[DFT (r2SCAN)] BaPtSn3 in I4mm, tetragonal: mean atomic volume = 27.1 Å3/atom
[r2SCAN0] cesium nitrate (CsNO3) in Pmmn, orthorhombic, (100) in-plane biaxial strain of +1%: calculated E_g^dir = 6.339 eV
[DFT (r2SCAN)] Sr2Ni4Si3Ge in Amm2, orthorhombic: avg. distance from Ge to its 4 NNs = 2.369 Å
[DFT-PBEsol] PbSn4O9 in C2: calculated energy band gap = 2.19 eV
[MACE-MPA-0 (machine-learned potential)] AgInSTe in I2_12_12_1, orthorhombic: VRH shear modulus G = 11.83 GPa, VRH Young's modulus = 32.28 GPa, VRH Poisson's ratio = 0.364, polycrystalline longitudinal elastic wave velocity v_l = 3.232 km s⁻¹, S-wave velocity of the polycrystalline material = 1.493 km s⁻¹, elastic-constant Debye temperature T_D = 161.3 K
[PET-OMat-S (machine-learned potential)] YAgSSe in Cmm2, orthorhombic, [010] axis strained by +2.25%, remaining dimensions unchanged: elastic strain energy = 3.754 meV atom⁻¹, uniaxial stress σ (positive in tension) = 2.215 GPa
[DFT-PBEsol] Y3PdAg2 in P4/mmm, tetragonal, at p = 1 GPa: softest optical mode frequency at q = 0 (negative if unstable) = 61.11 cm-1
[PET-MAD-S 1.6 (machine-learned potential)] LiRhF4 in Cmmm, orthorhombic, uniaxial [010] strain of +1.2%: mean atomic volume = 11.2 Å3/atom
[MACE-MPA-0 (machine-learned potential)] Sn4Se5 in I4/m, on the lattice of Sn4S5: softest optical mode frequency at q = 0 (negative if unstable) = 35.49 cm-1
[MS2] Cu2ZnI4 in I-42m, tetragonal (remark: doubtful: it includes the strain energy of another functional's geometry): ΔH_f = -0.36 eV per atom
[DFT-PBEsol] cubic titanium disulfide in Fd-3m, cubic: ΔH_f = -1.35 eV per atom [lab value: TiS2 (A (low-temperature solid), P-3m1): formation enthalpy -407.1 kJ/mol (298 K)]
[PBEsol+D3(BJ)] K2HgSnSe4 in I-42m, tetragonal, (001) in-plane biaxial strain of -3%: mean atomic volume = 24.6 Å3/atom [lab value: unstrained K2HgSnSe4 (I-42m): volume 28.27 Å³/atom (diffraction)]
[mBEEF] La7Al in Fm-3m, on the lattice of La7In: D(E) averaged from about 0.2 eV below to about 0.2 eV above E_F = 1.313 states/eV per atom
[HSE06+D3(BJ)] Mo3S3Se2Te in Cm, monoclinic: mean atomic volume = 18.5 Å3/atom
[LAK] ZrRuNiSi2 in I-4m2, tetragonal: mean atomic volume = 14.8 Å3/atom
[DFT (r2SCAN)] RuPt5 in C2/m (remark: without LO-TO splitting): highest phonon wavenumber at q = 0 (without LO–TO splitting) = 202 cm-1